Computed values

MgIrGa (I4mm) (+2% biaxial strain in the (001) plane) was studied in BLYP, where its V/N equals 16.4 Å³/atom.

fluorite CaF2 (uniaxial strain ε = -1.5% along [110]) was studied in PET-OMat-S (machine-learned potential), where its V/N equals 13.9 Å³/atom. Experimentally, unstrained CaF2 (Fm-3m) has a volume of 13.50 Å³/atom (100 K, diffraction).

Within Tersoff (force field), wurtzite SiC is found to have a V/N of 10.1 Å³/atom. In the lab, SiC (P63mc) shows a volume of 10.34 Å³/atom (diffraction).

GaBNP (P3m1) was studied in vdW-DF-cx, where its V/N equals 11.8 Å³/atom.